Compound & Symmetry & Case & Theory & Remark & Calculated Eg (direct) [eV] & measured \\
\hline
ordered Zr0.5Hf0.5O2 & P-4m2, #115 & -1% biaxial strain in the (001) plane & DFT-PBEsol & - & 4.364 & - \\
HfSnO4 & P21/c & +3% uniaxial strain along [001], other dimensions held & HSE06@PBE & - & 4.066 & - \\
HfSn2SiO8 & Pmmm & +2% biaxial strain in the (001) plane & HSE06@PBE & - & 3.201 & - \\
SnGeSi2O8 & Pmmm & - & DFT-PBEsol & - & 2.298 & - \\
4H-SiC & P63mc, #186 & +2.4% uniaxial strain along [1-100] & DFT-PBEsol & - & 3.147 & unstrained SiC (3C, F-43m): smallest direct gap 6.0 eV (298 K) \\
HfSnSi2O8 & P2, #3 & - & DFT-PBEsol & - & 3.605 & - \\
GeSi2N4 & Pm, #6 & +1.5% biaxial strain in the (100) plane, other dimensions held & DFT-r2SCAN & - & 3.807 & - \\
Li2TaNbO6 & P4/m & - & DFT-r2SCAN & - & 2.867 & - \\
Cd7ZnS8 & P3m1 & +1.6% biaxial strain in the (11-20) plane, other dimensions held & PW91 & - & 1.133 & - \\
GaAl4P5 & R3m & - & DFT-PBE & - & 2.175 & - \\
ZnSnS2 & P-6m2 & - & B3LYP & - & 1.476 & - \\
B4 MgO & - & -1% biaxial strain in the (10-10) plane & GW (G0W0@PBE) & - & 5.581 & unstrained MgO (Fm-3m): band gap 7.7 eV (direct, optical) \\
AlAs & - & +1.5% uniaxial strain along [111] & HSE06@PBE & - & 2.628 & unstrained AlAs (zincblende, F-43m): smallest direct gap 3.02 eV (300 K) \\
InCl & Cmcm & +2.4% uniaxial strain along [010] & DFT-PBEsol & - & 1.056 & - \\
NaBiSe2 & R-3m, #166 & - & PBE+D3(BJ) & - & 1.222 & - \\
rhombohedral BaTiO3 & R3m, #160 & - & GW (G0W0@LDA) & - & 4.333 & BaTiO3 (tetragonal, P4mm): smallest direct gap 3.13 eV (single crystal, 298 K, from k^2 extrapolation, optical absorption edge) \\
TlCl & Fm-3m, #225 & - & HSE06@PBE & - & 3.287 & TlCl (Pm-3m): smallest direct gap 3.42 eV \\
Ga2AlN3 & P-3m1, #164 & at 8 GPa & GLLB-SC & - & 4.224 & Ga2AlN3 (alloy, P63mc): band gap 4.09 eV (film, photoluminescence peak) \\
KTaO3 & Pm-3m, #221 & - & DFT-PBE & - & 2.796 & smallest direct gap 4.35 eV (single crystal, spectroscopic ellipsometry) \\
InGa2AlP4 & Cm, #8 & - & PBE0@PBE & - & 2.453 & - \\
Cs4InNbBr12 & R-3m, #166 & +1.6% uniaxial strain along [11-20] & HSE06@PBE & - & 2.059 & - \\
MgHgSeTe & R3m, #160 & - & GW (G0W0@PBEsol) & - & 0.839 & - \\
cubic CaTiO3 & - & - & GW (G0W0@PBE) & - & 3.842 & CaTiO3 (orthorhombic perovskite, Pnma): smallest direct gap 3.5 eV (Gamma-Gamma, approximate) \\
Li2CuSb & F-43m & +2% biaxial strain in the (001) plane, other dimensions held & DFT-HSE06 & - & 1.792 & - \\
wurtzite MgTe & - & +4.5% biaxial strain in the (10-10) plane & DFT-PBEsol & - & 1.870 & unstrained MgTe (β, wurtzite, P63mc): band gap 3.49 eV (direct) \\
Cd4SSeTe2 & Pm, #6 & at 2 GPa & WC & doubtful: the gap is so narrow that the bands may be crossed or inverted & 0.092 & - \\
ordered Sn0.5Si0.5O2 & P-421m, #113 & - & HSEsol & - & 3.510 & - \\
AlB3N4 & Imm2, #44 & at 1.5 GPa & HSE06@PBE & - & 4.164 & - \\
Mg3ZnS4 & Pm-3m & - & RPBE & - & 0.419 & - \\
SrO & P4/nmm, #129 & - & DFT (LDA) & - & 3.037 & SrO (phase not stated): smallest direct gap 5.79 eV (2 K, at X) \\
BaSrHf2O6 & P4/mmm, #123 & at 4.5 GPa & DFT-HSE06 & doubtful: the pseudopotential, basis or grid may have caused an error & 4.950 & - \\
ordered GeS0.25Se0.75 & Pm, #6 & +2% biaxial strain in the (001) plane & HSE06@PBE & - & 1.630 & - \\